Computed values

Calculations on K2NaI3 (Immm) with HSE06 yield a theoretical E_gap of 4.68 eV.
Calculations on ordered Sn0.25Si0.75O2 (Cmmm) with PBEsol0 yield a theoretical E_gap of 6.22 eV.
Calculations on MgHg2Cd2S5 (Imm2) (on the lattice of MgHg2Zn2S5) with r2SCAN yield a theoretical E_gap of 1.13 eV.
With HSE06, we obtain for Al3NP2 (P-4m2) (-1.5% uniaxial strain along [001]) a theoretical E_gap of 1.29 eV.
With GW (G0W0 from r2SCAN), we obtain for In2Al5Sb7 (R3m) (on the lattice of In2Ga5Sb7) a theoretical E_gap of 1.33 eV.
With PBEsol, we obtain for KAg3TiSe4 (P-43m) a theoretical E_gap of 1.14 eV.
Calculations on SrSb2 (P21/m) with r2SCAN-L yield a theoretical E_gap of 0.00 eV.
Calculations on La2TlO4F (C2/m) with HSE06 yield a theoretical E_gap of 2.89 eV.
Calculations on ScGaO3 (R-3c) with HSE06 yield a theoretical E_gap of 5.67 eV.
With r2SCANh, we obtain for GaAl6P4As3 (R3m) (+1% biaxial strain in the (11-20) plane) a theoretical E_gap of 2.07 eV.
With SCAN0, we obtain for Sr2SnO2SeS (Cm) a theoretical E_gap of 4.07 eV.
Calculations on ScMoV4 (F-43m) (on the lattice of ScMoCr4) with HISS yield a theoretical E_gap of 0.00 eV.
Calculations on NbZr3N4 (Pmmm) (on the lattice of HfZr3N4) with HSE12s yield a theoretical E_gap of 0.00 eV.
Calculations on MnIr3 (P4/mmm) (+2.25% biaxial strain in the (110) plane, other dimensions held) with LDA (remark: not the ground state) yield a theoretical E_gap of 0.00 eV.
With HISS, we obtain for RhPdAs (P4/nmm) a theoretical E_gap of 0.00 eV.
Calculations on In3GaP4 (Pmm2) with rev-vdW-DF2 yield a theoretical E_gap of 0.45 eV. As measured, In0.75Ga0.25P (P63mc) has a band gap of 1.6 eV (nanostructure, 10 K, photoluminescence assigned to band-to-band emission).